{"formula": "rhombohedral Ga4PAsSb2", "sg": "No. 160", "case": "under 4.5 GPa", "xc": "HSE06", "volume [Å³/atom]": 24}
{"formula": "trigonal Pb2SnS2Se", "sg": "No. 156", "xc": "r²SCAN", "volume [Å³/atom]": 27}
{"formula": "tetragonal Cd4Cl3FAt4", "sg": "No. 121", "xc": "HSE06+D3", "volume [Å³/atom]": 30}
{"formula": "trigonal K2CuIrH6", "sg": "No. 164", "case": "+1% equibiaxial strain in (0001)", "xc": "MACE-MPA-0+D3(BJ) (machine-learned potential)", "volume [Å³/atom]": 13}
{"formula": "monoclinic MgWS4", "sg": "No. 13", "case": "-1.5% equibiaxial strain in (100)", "xc": "HSE06", "volume [Å³/atom]": 20}
{"formula": "orthorhombic Hf2ZrN", "sg": "No. 65", "xc": "MACE-MPA-0 (machine-learned potential)", "volume [Å³/atom]": 18}
{"formula": "tetragonal CaAgAs", "sg": "No. 139", "xc": "optB86b-vdW", "volume [Å³/atom]": 22, "experiment": "CaAgAs (P-62m): volume = 21.32 Å³/atom (diffraction)"}
{"formula": "rhombohedral ordered GaP0.5Sb0.5", "sg": "No. 160", "xc": "MS-PBEl", "volume [Å³/atom]": 25}
{"formula": "monoclinic ordered Hf0.5Zr0.5O2", "sg": "No. 7", "case": "-0.5% equibiaxial strain in (001)", "xc": "PBEsol", "volume [Å³/atom]": 11}
{"formula": "KNaAg2C4N4", "sg": "P2/m", "case": "at 2 GPa", "xc": "PBE0", "volume [Å³/atom]": 18}
{"formula": "zinc-blende BeS", "sg": "F-43m", "case": "-1.5% biaxial strain in the (001) plane", "xc": "PBEsol", "volume [Å³/atom]": 14}
{"formula": "ThSi2-type YSi2", "case": "uniaxial strain ∥ [100]: +3%", "xc": "PBEsol", "volume [Å³/atom]": 19, "experiment": "unstrained YSi2 (P6/mmm): volume = 17.71 Å³/atom (diffraction)"}
{"formula": "tetragonal Ga2AlP3", "sg": "No. 119", "xc": "AM05", "volume [Å³/atom]": 21}
{"formula": "rhombohedral ordered CdS0.75Te0.25", "sg": "No. 160", "xc": "r²SCAN", "volume [Å³/atom]": 28}
{"formula": "orthorhombic VW3N4", "sg": "No. 38", "xc": "PET-OMAD-S (machine-learned potential)", "volume [Å³/atom]": 10}
{"formula": "hexagonal Sr2Au2PAs", "sg": "No. 187", "xc": "r²SCAN", "volume [Å³/atom]": 24}
{"formula": "tetragonal Cd2SnGeP4", "sg": "No. 82", "case": "+1.2% equibiaxial strain in (100)", "xc": "PBEsol", "volume [Å³/atom]": 24}
{"formula": "tetragonal CaMgSb", "sg": "No. 139", "xc": "PBEsol+D3", "volume [Å³/atom]": 25}
{"formula": "TlGaSSe", "sg": "P63mc", "case": "+3.6% biaxial strain in the (0001) plane", "xc": "r2SCAN+D3(BJ)", "volume [Å³/atom]": 27}
{"formula": "defect chalcopyrite ZnGa2Se4", "sg": "I-4", "xc": "PBEsol", "volume [Å³/atom]": 24}
{"formula": "Zr2Sn", "sg": "Cmmm", "xc": "SevenNet-0 (machine-learned potential)", "volume [Å³/atom]": 23}
{"formula": "rhombohedral InAl3AsSb3", "sg": "No. 160", "xc": "PET-OMAD-S (machine-learned potential)", "volume [Å³/atom]": 29}
{"formula": "MgCdO2", "sg": "I-42d", "xc": "r²SCAN", "volume [Å³/atom]": 14}
{"formula": "SrAlInSnO6", "sg": "R3", "xc": "r2SCAN+D3(BJ)-ATM", "volume [Å³/atom]": 12}